Computed values

Within r2SCAN+rVV10, Fe7Al2 intermetallic (P-3m1, No. 164) (at 6 GPa) is found to have a near-Fermi-level density of states (DOS, window half-width ≈ 0.2 eV) of 0.488 states/eV per atom, a spin polarisation in the vicinity of the Fermi level of -35.00 % and a max. atomic spin moment m_s of 2.585 μB.
RuNi2Cu intermetallic (P-6m2, No. 187) (-0.5% biaxial strain in the (11-20) plane) was studied in PBEsol, where its near-Fermi-level density of states (DOS, window half-width ≈ 0.2 eV) equals 1.047 states/eV per atom, its mean carrier speed at the Fermi energy equals 3.249 10⁵ m/s, its strain energy equals 0.708 meV/atom and its average in-plane stress (tensile positive) equals -2.018 GPa.
the rubidium potassium calcium hydride RbKCaH4 (I4mm, No. 107) was studied in PBEsol, where its static ε_r equals 12.9.
Within r²SCAN, SrSe (strontium selenide) (P63/mmc, No. 194) is found to have a c33 of 101.7 GPa, a c44 of 28.37 GPa, a ν_H of 0.241, a v_L (polycrystal) of 4.273 km s⁻¹, a transverse elastic wave velocity in the polycrystal of 2.497 km s⁻¹ and a Debye temperature from elastic constants of 261.5 K.
CdZn4Se4Te (R3m, No. 160) was studied in PBEsol, where its min. optical phonon freq. at Γ (imag. as negative) equals 24.68 1/cm.
Au3Ag2 (C2/m) (-2.4% biaxial strain in the (001) plane) was studied in MGGAC, where its near-Fermi-level density of states (DOS, window half-width ≈ 0.2 eV) equals 0.262 states/eV per atom.
Within r²SCAN, In3Al4P3As4 (R3m, No. 160) is found to have a min. optical phonon freq. at Γ (imag. as negative) of 33.89 1/cm, a lattice thermal conductivity at 300 K, averaged over x, y and z of 20.76 W m-1 K-1, a lattice thermal conductivity perpendicular to the c axis at 300 K of 25.30 W m-1 K-1, a c-axis κ_lat at 300 K of 11.68 W m-1 K-1 and a lattice thermal conductivity (κ_xx + κ_yy + κ_zz)/3 at 300 K with one isotope per element of 20.80 W m-1 K-1.
Within HSE06, Mo2W5 intermetallic (R-3m, No. 166) is found to have a cell volume per atom of 15.7 A^3/atom.
As measured, unstrained YAlO3 (P63/mmc) has a volume of 12.34 Å³/atom (diffraction). Within SCAN+rVV10, YAlO3 (yttrium orthoaluminate) (Imma, No. 74) (-3% uniaxial strain along [100]) is found to have a cell volume per atom of 9.8 A^3/atom.
MnSi2 (manganese disilicide) (I4/mcm, No. 140) was studied in r²SCAN, where its E_f equals -0.05 eV/atom.
Within PBEsol, TaIr2In intermetallic (I4/mmm, No. 139) (remark: without LO-TO splitting) is found to have a maximum zone-center phonon frequency (no LO-TO splitting) of 199 1/cm.
Measurements on Si (phase not stated) at ambient pressure find a smallest direct gap of 3.4 eV (4.2 K, at the Γ point). Within SCC-DFTB (tight binding), Si (C2/m) (at 1 GPa) is found to have a computed minimum direct band gap of 1.220 eV.
the indium gallium telluride InGa3Te10 (Cm, No. 8) was studied in PET-MAD-S 1.6+D3(BJ) (machine-learned potential), where its bulk elastic modulus equals 18 GPa.
Within HSE06, La2O2Se (P-3m1) (at 1 GPa) is found to have a computed minimum direct band gap of 3.672 eV.
MgAgI3 (R-3) was studied in PBEsol+D3(BJ), where its m_h* (harmonic average over directions) equals 0.710 m₀.
Within PBEsol, InGa5As6 (P31m) (+3% uniaxial strain along [11-20], other dimensions held) is found to have a min. optical phonon freq. at Γ (imag. as negative) of 50.91 1/cm.
AgCu2SbTe4 (I-42m, No. 121) (at 4 GPa) was studied in PBEsol, where its min. optical phonon freq. at Γ (imag. as negative) equals 25.68 1/cm.
Within r2SCAN+D3(BJ), V2MoS5Te (P3m1, No. 156) is found to have an a of 3.232 Å, a c of 18.59 Å, a mass per unit volume of 4.795 g/cm3 and an average nearest-neighbor distance ⟨d_NN⟩ of 2.406 Å.
Within r²SCAN, InAl4Sb4P (Cm, No. 8) is found to have a Sb–neighbour distance averaged over the 4 closest atoms of 2.698 Å and a P–neighbour distance averaged over the 4 closest atoms of 2.448 Å.
Within r²SCAN, Cs3NaAu2AsP (Pm, No. 6) is found to have a mass per unit volume of 5.132 g/cm3, an average nearest-neighbor distance ⟨d_NN⟩ of 2.910 Å, an a of 5.615 Å, a unit-cell parameter b of 7.264 Å, a c of 7.832 Å and an angle β between the conventional lattice vectors a and c of 111.0 °.
the indium niobium oxide InNbO3 (R3m, No. 160) was studied in HSE06, where its computed minimum direct band gap equals 1.721 eV.
When unstrained GaAs (F-43m) is measured, the thermal conductivity is 46 W/(m K) (typical value) and the thermal conductivity is 0.44 W/(cm K). Within r²SCAN, 2H-gallium arsenide (-0.5% biaxial strain in the (11-20) plane) (remark: doubtful: two programs disagree under PBEsol) is found to have a lattice thermal conductivity at 300 K, averaged over x, y and z of 39.98 W m-1 K-1, a c-axis κ_lat at 300 K of 40.34 W m-1 K-1 and a lattice thermal conductivity (κ_xx + κ_yy + κ_zz)/3 at 300 K with one isotope per element of 40.90 W m-1 K-1.
Within HSE06, Cs2NaAsBr6 (Fm-3m, No. 225) is found to have an E_f of -1.37 eV/atom.
Within PBEsol, the lanthanum platinum palladium phosphide La2PtPdP2 (P-6m2, No. 187) (+1% biaxial strain in the (0001) plane) (remark: without LO-TO splitting) is found to have a maximum zone-center phonon frequency (no LO-TO splitting) of 275 1/cm.